With r2SCAN+U, we obtain for Mn7O12 [P-1, #2] an E_f of -1.91 eV per atom.
Calculations on CrTeO3 [Pnma, #62] with r2SCAN+U yield an E_f of -1.45 eV per atom.
With r2SCAN+rVV10, we obtain for MgBeN [R-3m] an E_f of -0.93 eV per atom.
Calculations on Zr2W3B14 [P-6m2, #187] with r2SCAN yield a mean atomic volume of 9.0 A^3/atom.
With the Hubbard-I limit (on PBEsol, with multiplets scaled to measurement), we obtain for double perovskite Ba2EuSbO6 a valence-band-to-4f charge-transfer energy of 3.4 eV and a valency of the lanthanide ion within Hubbard-I of 3.
With r2SCAN, we obtain for CsSeO3 [P2_1/m, #11] a crystal density of 3.63 g/cm³, an energy relative to competing phases of 18 meV per atom and an E_coh per atom of 3.63 eV per atom.
Calculations on KSi2BS6 [P1] with r2SCAN yield a mean atomic volume of 27.2 A^3/atom.
Calculations on Mn9Fe4Si3 [P-43m, #215] with r2SCAN yield a magnetization M of 0.69 Bohr magnetons per atom.
With r2SCAN, we obtain for LiB12C2 [Pm, #6] a mean atomic volume of 7.7 A^3/atom.
Calculations on BaRh2O4 [P21/m] with r2SCAN yield a computed energy band gap of 1.78 eV.
With r2SCAN, we obtain for K2Sr2CuO2F4 [I4/mmm, #139] a maximum magnetic moment on an individual atom of 0.50 μ_B, a magnetic polarization J of 0.00 T and an energy of the lowest non-ferromagnetic order relative to the ferromagnetic state of -76 meV per magnetic atom.
With r2SCAN+rVV10, we obtain for RaCa2Bi2 [Pnma, #62] a crystal density of 5.76 g/cm³, an energy relative to competing phases of 69 meV per atom and an E_coh per atom of 3.26 eV per atom.
With PBE, we obtain for 1T-ZrTe2 a crystal density of 5.96 g/cm³, an E_coh per atom of 4.57 eV per atom and a D(E_F) of 0.29 per eV per atom. When ZrTe2 (P-3m1) is measured, the density is 6.38 g/cm³ and the cohesive energy is 4.58 eV per atom (heats of formation).
With r2SCAN, we obtain for YMnCo [Imma, #74] a magnetization M of 1.31 Bohr magnetons per atom.
With r2SCAN, we obtain for SrCrTeF [P4/nmm] a maximum magnetic moment on an individual atom of 3.87 μ_B, a magnetic polarization J of 0.00 T and an energy of the lowest non-ferromagnetic order relative to the ferromagnetic state of -428 meV per magnetic atom.
Calculations on MnFeGe [P4/nmm, #129] with r2SCAN+rVV10 yield a mean atomic volume of 13.3 A^3/atom.